When rock-salt LiCl (space group Fm$\bar{3}$m) is calculated with MS2, the theoretical smallest direct gap is 7.342 eV. In the lab, LiCl (Fm-3m) shows a band gap of 9.4 eV.
We ran PET-MAD-S 1.6 (machine-learned potential) on Li2GeO3 (space group Cmc21) and found that its volume is 11 Å³ per atom. In the lab, it shows a volume of 10.66 Å³/atom (diffraction).
When Zn$_2$PCl (space group P3m1) is calculated with PBE+D3(BJ), the formation energy is -0.4 eV per atom.
We ran DFT-PBE on body-centered cubic Ni and found that its net magnetic moment is 0.6 μB per atom. Experiment gives Ni (bcc, Im-3m) a saturation moment per atom of 0.52 μB (film under 3.5 nm thick on GaAs(001)).
We ran MACE-MPA-0+D3(BJ) (machine-learned potential) on Al$_5$InP$_6$ (space group P31m) and found that its bulk modulus is 93 GPa.
When ordered WS$_{1.25}$Se$_{0.75}$ (space group Cm) (ordered Cm structure with 35% unlike-atom pairs) is calculated with PBE+D3(BJ), the energy relative to the Cm order with 50% unlike pairs is 5.740 meV/atom.
When ZrFe$_2$SrO$_6$ (space group P4/mmm) (at 16 GPa) is calculated with DFT-PBEsol, the density of states within about 0.2 eV of the Fermi level is 0.532 states/eV per atom, the spin polarisation near the Fermi level is -57.60 % and the largest spin moment on one atom is 1.404 μB.
We ran DFT-PBE on ordered Sn$_{0.0625}$Ge$_{0.0625}$Si$_{0.875}$ (space group P$\bar{4}$2m) and found that its formation energy is 0.0 eV per atom.